Ta2Ni2Zn3 (space group C2/m) was studied in vdW-DF-cx (remark: doubtful: it includes the strain energy of another functional's geometry), where its heat of formation equals -0.15 eV/atom.
Within rev-vdW-DF2, LaIrGe$_{2}$ (space group Cmcm) is found to have a N(E) within ~0.2 eV of E$_{F}$ of 0.533 states/eV per atom.
Within DFT (PBEsol), CuAl3As2S2 (space group P-4m2) is found to have an incompressibility of 80 GPa.
Within DFT (PBEsol), Ti$_{5}$Fe$_{4}$Ir (space group P4/mmm) is found to have an elastic stiffness constant C$_{13}$ of 152.1 GPa, an elastic stiffness constant C$_{33}$ of 340.4 GPa, an elastic stiffness constant C$_{44}$ of 75.39 GPa, a maximum site-projected spin moment of 0.416 Bohr magnetons, a Poisson's ratio (Hill) of 0.320 and a polycrystalline longitudinal elastic wave velocity v$_{l}$ of 6.251 km s⁻¹.
Within r2SCAN meta-GGA, ordered Cs$_{1.5}$Rb$_{0.5}$KP (space group P3m1) is found to have a mean atomic volume of 41.2 Å³/atom.
Within PET-OMAD-S (machine-learned potential), Pd$_{12}$InSn$_{2}$ (space group I4/m) is found to have a mean atomic volume of 15.4 Å³/atom.
PtPd$_{2}$Ni$_{4}$ (space group R3m) (spins ferromagnetic) was studied in r2SCAN meta-GGA, where its theoretical energy band gap equals 0.00 eV.
Within PBEsol+DMFT, FeNiSe$_{4}$ (space group P2$_{1}$/c) is found to have a maximum dynamically screened moment of a d shell in the paramagnetic state of 0.334 Bohr magnetons, an instantaneous d-shell moment (maximum over sites) of 1.613 Bohr magnetons and a mass enhancement m*/m of 1.510.
Within DFT-LDA, CN (space group Pnnm) (remark: doubtful: the k-points may have missed a band edge, or a crossing of bands) is found to have an electron band mass of 1.02 m₀.
Ni (nickel) (+0.75% uniaxial strain along [111]) was studied in r2SCAN meta-GGA, where its N(E) within ~0.2 eV of E$_{F}$ equals 1.312 states/eV per atom, its average v$_{F}$ equals 3.355 10⁵ m/s, its near-E$_{F}$ spin polarization equals -78.11 %, its maximum site-projected spin moment equals 0.739 Bohr magnetons, its E(ε) − E(0) equals 0.566 meV per atom and its tension-positive uniaxial stress equals 2.595 GPa. When unstrained Ni (Fm-3m) is measured, the ordered moment is 0.6 μB (for Ni, reduced to saturation at 0 K).
COS (carbon oxysulfide) (space group R3m) (at 2 GPa) was studied in HSE06+D3, where its mean atomic volume equals 18.5 Å³/atom.
MnSe (manganese(II) selenide) (space group P6$_{3}$/mmc) (spins up-up-down-down) was studied in PBEsol+SOC, where its magnetic moment per atom equals 0.00 μB per atom.
Within HSE06 hybrid DFT, MnPt3Pd (space group Imm2) (remark: not the ground state; doubtful) is found to have a heat of formation of -0.40 eV/atom.
Within DFT (PBEsol), Co$_{3}$Au$_{3}$Ag$_{2}$ (space group Pm) (on the lattice of Co3Au3In2) is found to have a N(E) within ~0.4 eV of E$_{F}$ of 1.177 states/eV per atom and a maximum site-projected spin moment of 1.893 Bohr magnetons.
Within DFT (PBEsol), InGa$_{2}$NAs$_{2}$ (space group Imm2) is found to have a mean atomic volume of 19.9 Å³/atom.
Hg$_{3}$AsCl$_{3}$ (space group Pm) was studied in DFT (PBEsol), where its electron band mass equals 0.08 m₀.